Simulation summary

Q: What does DFT-HSE06 give for LuCuO2 (R-3m) (+1% biaxial strain in the (10-10) plane) (remark: without LO-TO splitting)?
A: The highest Γ-point phonon frequency is 667 cm-1.

In experiments on unstrained InVO4 (Cmcm), the highest zone-centre phonon is 918 cm⁻¹ (Raman).
Task: estimate the DFT-r2SCAN result for orthorhombic indium vanadate ((100) plane strained biaxially by +0.75%) (remark: without LO-TO splitting).
Answer: highest Γ-point phonon frequency 941 cm-1

Experimentally, unstrained SiC (3-layer polytype, F-43m) has a highest zone-centre phonon of 795 cm⁻¹ (Raman).
Task: estimate the DFT-PBEsol result for 33R-silicon carbide ((0001) plane strained biaxially by -1.5%) (remark: without LO-TO splitting).
Answer: highest Γ-point phonon frequency 960 cm-1

Experiment gives Sn0.25Pb0.75Te (alloy, Fm-3m) a highest zone-centre phonon of 35.7 cm⁻¹ (film, 300 K, infrared reflectivity).
Task: estimate the DFT (LDA) result for Pb3SnTe4 (C2/m, No. 12) (remark: without LO-TO splitting).
Answer: highest Γ-point phonon frequency 112 cm-1

Q: What does DFT-HSE06 give for Ti4Zn (I4/mmm) (+2.4% biaxial strain in the (100) plane) (remark: without LO-TO splitting)?
A: The highest Γ-point phonon frequency is 258 cm-1.

Q: What does PET-OMAD-S (machine-learned potential) give for Ti4W (C2/m, No. 12) (lattice fixed to that of WMo4) (remark: without LO-TO splitting)?
A: The highest Γ-point phonon frequency is 250 cm-1.

Task: estimate the DFT-PBEsol result for CsCu4P3 (R-3m, No. 166) (remark: without LO-TO splitting).
Answer: highest Γ-point phonon frequency 339 cm-1

Q: What does DFT-HSE06 give for LaYInZn (F-43m) (remark: without LO-TO splitting)?
A: The highest Γ-point phonon frequency is 135 cm-1.

Q: What does PET-OMAD-S (machine-learned potential) give for C5Si4Sn (I-4, No. 82) (remark: without LO-TO splitting)?
A: The highest Γ-point phonon frequency is 807 cm-1.

Q: What does r2SCAN+D3(BJ) give for CHf5 (R-3m, No. 166) (remark: without LO-TO splitting)?
A: The highest Γ-point phonon frequency is 607 cm-1.

Q: What does DFT-PBEsol give for cesium pentafluoroaluminate (Cs2AlF5) (P4/mmm, No. 123) (remark: without LO-TO splitting)?
A: The highest Γ-point phonon frequency is 612 cm-1.

When unstrained SnO2 (rutile, P42/mnm) is measured, the highest zone-centre phonon is 782 cm⁻¹ (single crystal, B2g, Raman active).
Q: What does DFT-r2SCAN give for rutile SnO2 (P42/mnm) (-3.6% biaxial strain in the (100) plane, other dimensions held) (remark: without LO-TO splitting)?
A: The highest Γ-point phonon frequency is 839 cm-1.

Q: What does DFT-HSE06 give for As2Fe2O7 (C2/m, No. 12) (remark: doubtful: it relaxed to a cell whose proportions differ from the given one's by over 8%; without LO-TO splitting)?
A: The highest Γ-point phonon frequency is 999 cm-1.

Q: What does PET-OMAD-S+D3(BJ) (machine-learned potential) give for Mg2Al2Se3Te2 (P-3m1) (remark: without LO-TO splitting)?
A: The highest Γ-point phonon frequency is 468 cm-1.

Q: What does PET-OMAD-S+D3(BJ) (machine-learned potential) give for Ca2NSbSr (P4/mmm, No. 123) (remark: without LO-TO splitting)?
A: The highest Γ-point phonon frequency is 339 cm-1.

Q: What does DFT-PBEsol give for Be2Cd2STe3 (Pmm2, No. 25) (remark: without LO-TO splitting)?
A: The highest Γ-point phonon frequency is 490 cm-1.

Task: estimate the DFT-r2SCAN result for HfZrMoAu (F-43m) (remark: without LO-TO splitting).
Answer: highest Γ-point phonon frequency 188 cm-1

Task: estimate the DFT-r2SCAN result for AlGaN2 (Pmmn, No. 59) (at 2 GPa) (remark: without LO-TO splitting).
Answer: highest Γ-point phonon frequency 713 cm-1

Q: What does HISS give for Ba3O9SrTa2 (P-3m1, No. 164) ((10-10) plane strained biaxially by -1.2%) (remark: without LO-TO splitting)?
A: The highest Γ-point phonon frequency is 883 cm-1.

Task: estimate the MACE-MPA-0 (machine-learned potential) result for AuPt5 (P4/mmm, No. 123) (remark: without LO-TO splitting).
Answer: highest Γ-point phonon frequency 172 cm-1

Task: estimate the DFT-PBEsol result for MoN3Ta2 (R32, No. 155) (+1% [0001] uniaxial strain) (remark: without LO-TO splitting).
Answer: highest Γ-point phonon frequency 571 cm-1

Task: estimate the DFT-HSE06 result for SnCdSeTe (Pm) (on the lattice of SnGeSeTe) (remark: without LO-TO splitting).
Answer: highest Γ-point phonon frequency 146 cm-1

Task: estimate the rVV10 result for MgSbO2F (P21/m) (+2% uniaxial strain along [001], other dimensions held) (remark: without LO-TO splitting).
Answer: highest Γ-point phonon frequency 627 cm-1

Q: What does SevenNet-l3i5 (machine-learned potential) give for HgSe2Zn (P3m1, No. 156) (lattice fixed to that of CdHgSe2) (remark: without LO-TO splitting)?
A: The highest Γ-point phonon frequency is 167 cm-1.

Task: estimate the PET-OMat-S (machine-learned potential) result for CoNi5 (Cmmm, No. 65) (remark: without LO-TO splitting).
Answer: highest Γ-point phonon frequency 283 cm-1

Task: estimate the PET-OMAD-S (machine-learned potential) result for Cu4MgPt (F-43m, No. 216) (remark: without LO-TO splitting).
Answer: highest Γ-point phonon frequency 366 cm-1

Task: estimate the DFT-r2SCAN result for RbLiWO4 (I-4) (-2.4% uniaxial strain along [001]) (remark: without LO-TO splitting).
Answer: highest Γ-point phonon frequency 962 cm-1

Task: estimate the DFT-PBEsol result for CrNb2Ti (P4/mmm, No. 123) (lattice fixed to that of TiV2Cr) (remark: without LO-TO splitting).
Answer: highest Γ-point phonon frequency 338 cm-1

Task: estimate the DFT (LDA) result for ClI3Rb2Zn (Immm, No. 71) (remark: without LO-TO splitting).
Answer: highest Γ-point phonon frequency 195 cm-1

Task: estimate the vdW-DF2 result for ZrIrCoAl (F-43m) (remark: without LO-TO splitting).
Answer: highest Γ-point phonon frequency 245 cm-1

Task: estimate the DFT-PBEsol result for Cd3HgSe4 (P-43m, No. 215) (remark: without LO-TO splitting).
Answer: highest Γ-point phonon frequency 182 cm-1

Q: What does DFT-PBEsol give for B2Ni2Ti (I4/mmm, No. 139) (remark: without LO-TO splitting)?
A: The highest Γ-point phonon frequency is 830 cm-1.